DFT results

We ran Tersoff (force field) on beryllium oxide (F-43m, #216) (+1.5% biaxial strain in the (001) plane) and found that its energy relative to the unstrained cell is 4.455 meV/atom and its mean in-plane stress, positive in tension is 6.319 GPa.

When CaPdAg4 (F-43m) is calculated with PBEsol, the phonon-limited resistivity at 300 K is 12.9 μΩ cm.

We ran PBEsol on TiZnAl (Immm, #71) and found that its density of states within about 0.2 eV of the Fermi level is 0.394 states/eV per atom, its shear modulus (Hill average) is 89.11 GPa, its Young's modulus (Hill average) is 213.9 GPa, its Drude plasma energy (mean over directions) is 2.444 eV, its resistivity times mean free path, ρλ (mean over directions) is 28.22 10⁻¹⁶ Ω m² and its Poisson's ratio (Hill average) is 0.200.

We ran r2SCAN on niobium pentoxide (C2/m, #12) (+2% uniaxial strain along [001]) and found that its lattice constant a is 8.403 Å, its lattice constant b is 6.744 Å, its lattice constant c is 5.595 Å, its density is 3.583 g/cm³, its mean distance to the nearest neighbour is 1.853 Å and its shortest distance from Nb to its first shell of neighbours is 1.815 Å. In the lab, unstrained Nb2O5 (phase not stated) shows a density of 4.55 g/cm³.

When NaCdAsO4 (I-4, #82) is calculated with r²SCAN+D4, the volume is 16.1 Å³/atom. Experiment gives NaCdAsO4 (Pnma) a volume of 13.66 Å³/atom (293 K, diffraction).

When Li2MgZnSb2 (P-4m2) is calculated with HSE06, the lattice constant a is 4.594 Å, the lattice constant c is 6.501 Å, the density is 4.201 g/cm³ and the mean distance to the nearest neighbour is 2.802 Å.

When MgHfF6 (C2/m, #12) is calculated with SevenNet-0 (machine-learned potential) (remark: doubtful), the bulk modulus is 81 GPa.

When weberite-type La3TaO7 (+1% uniaxial strain along [100]) is calculated with PET-OMat-S (machine-learned potential), the energy relative to the unstrained cell is 0.809 meV/atom and the uniaxial stress, positive in tension is 1.708 GPa.